We ran DFT (PBE) on Hf2Zr2NbN5 [R3m, no. 160] (under biaxial strain of -4.5% in the (0001) plane) and found that its atomic volume is 11.1 Å³ per atom.
When ordered AlAs0.2Sb0.8 [R3m, no. 160] (under biaxial strain of -1% in the (0001) plane) is calculated with PET-OMat-S (machine-learned potential), the E(ε) − E(0) is 2.091 meV/atom and the average in-plane stress (tensile positive) is -1.177 GPa.
We ran DFT (PBE) on ScAlB4 [Pmmm, no. 47] and found that its atomic volume is 9.2 Å³ per atom.
We ran PBE+SOC on Nb4VC5 [R-3m, no. 166] (external pressure of 4 GPa) and found that its DOS near EF (about ±0.2 eV) is 0.419 states/eV per atom.
Measurements on LaFeO3 (Pnma) at ambient pressure find an ordered moment of 4.6 μB (for Fe). We ran DFT-LDA on LaFeO3 [Pm-3m] (at 3 GPa) and found that its DOS near EF (about ±0.2 eV) is 0.433 states/eV per atom, its spin polarisation in the vicinity of the Fermi level is -56.26 % and its maximum local spin moment is 2.663 Bohr magnetons.
We ran GFN1-xTB (tight binding) on WSeS [P-6m2] and found that its atomic volume is 17.9 Å³ per atom.
We ran DFT-LDA on Ge2BiSbTe5 [P1] (P1 order with 44% unlike pairs) (remark: doubtful: it includes the strain energy of another functional's geometry) and found that its energy relative to the ordered Cm structure is -2.697 meV/atom.
When HfSSe [P3m1] (+1.5% biaxial strain in the (0001) plane) is calculated with PBE+D3(BJ), the atomic volume is 23.4 Å³ per atom.
When ZnGeN2 [R3m, no. 160] (using the ZnSiN2 cell parameters) is calculated with PET-MAD-S 1.6+D3(BJ) (machine-learned potential), the minimum optical phonon frequency ω_min at the Γ point (imaginary modes negative) is 123.4 1/cm.
When BiAl3O6 [Cm] is calculated with DFT-LDA (remark: doubtful), the electron effective mass is 0.92 m0.
When ordered Mg0.5Zn0.5O [Fd-3m, no. 227] is calculated with r2SCAN meta-GGA (remark: doubtful: it includes the strain energy of another functional's geometry), the energy relative to the ordered R-3m structure is -0.024 meV/atom.
In experiments on PbZr0.5Ti0.5O3 (tetragonal perovskite, mainly c-axis oriented, slight rhombohedral content, P4mm), the static permittivity is 250 (film, along c, 300 K, LCR meter). When Pb2ZrTiO6 [P4mm, no. 99] is calculated with DFT (PBE), the static k value is 153.4.
We ran HSE06@PBE on a sheet of ZrS2 (on the lattice of SnS2) and found that its calculated lowest direct bandgap is 2.868 eV.
When In2Ga2PSb3 [Amm2] is calculated with DFT (PBEsol), the atomic volume is 29.2 Å³ per atom.
When ordered Mo0.25W0.75S2 [Imm2, no. 44] (under biaxial strain of -3% in the (010) plane) is calculated with r2SCAN+rVV10, the atomic volume is 17.2 Å³ per atom.
When Sn3N4 (γ, spinel, Fd-3m) is measured, the band gap is 1.6 eV (direct, approximate). We ran PBE+D3(BJ) on Sn3N4 [P31c, no. 159] and found that its calculated energy band gap is 0.17 eV.
When W2Co2CS [Pmn21, no. 31] (ε_[010] = +3%, uniaxial) is calculated with DFT (PBE), the longest Co–neighbour distance in the first coordination sphere is 2.092 angstrom and the average transverse strain is -2.089 %.
We ran PET-OMat-S (machine-learned potential) on SrTiNi2Bi2 [R3m] and found that its elastic tensor component C44 is 32.58 GPa, its VRH Poisson's ratio is 0.269, its longitudinal sound velocity vl (polycrystalline) is 3.609 km/s, its transverse acoustic velocity vT in polycrystalline form is 2.030 km/s and its Debye temperature derived from elastic moduli is 236.2 K.
Measurements on Nb2O5 (phase not stated) at ambient pressure find an electron mass of 3 m_e (density-of-states). We ran DFT (PBE) on Nb2O5 [I4/mmm, no. 139] (external pressure of 1.5 GPa) (remark: doubtful) and found that its electron effective mass is 0.38 m0.
We ran MACE-MPA-0 (machine-learned potential) on InYAl4N6 [Cm] and found that its E_form is -1.11 eV atom⁻¹.
We ran DFT (PBE) on TaRuCo2 [P4/mmm] and found that its K0 is 255 GPa.
We ran SCAN on RuIr3O8 [R-3, no. 148] (under biaxial strain of -1.6% in the (0001) plane) (remark: doubtful) and found that its DOS near EF (about ±0.4 eV) is 0.576 states/eV per atom.
We ran PET-MAD-S 1.6 (machine-learned potential) on ordered Si0.5Ge0.25Sn0.25 [P-6m2, no. 187] (under biaxial strain of +1.2% in the (0001) plane) and found that its atomic volume is 24.7 Å³ per atom.
We ran r2SCAN meta-GGA on GaB3Sb4 [Amm2, no. 38] and found that its Debye temperature derived from elastic moduli is 392.5 K.